DFT results

Calculations on the neutral B interstitial in AgCu4Al3 intermetallic (space group No. 51) (32-atom cell, from the pure elements) with OFR2 (remark: doubtful: it includes the strain energy of another functional's geometry) yield a defect formation energy of 2.45 eV.
With r2SCAN, we obtain for the barium cadmium sulfide Ba2CdS3 (space group No. 62) a unit-cell parameter a of 8.985 Å, a lattice parameter b of 4.367 Å and a c-axis length of 17.38 Å. Experimentally, it has a = 8.915, b = 4.336, c = 17.244 Å (on the paper's own axes).
Calculations on the ordered Mg0.2Zn0.8Se0.8Te0.2 (010) surface (space group No. 8) (4.1 Å film) with PBEsol yield an ionization potential of 5.80 eV.
Calculations on a (100)-oriented surface of YTi2Rh2 intermetallic (space group No. 139) (8.4 Å film) with optB86b-vdW yield a mean density of states in a window of roughly ±0.2 eV centred on E_F of 1.362 states/eV per atom.